CsRe3Se4Br2 (P21/c): theory against experiment

### Volume
| source | value | notes |
|---|---|---|
| r²SCAN+rVV10 | 27.51 Å³/atom | calculated |
| measured | 27.45 Å³/atom | diffraction |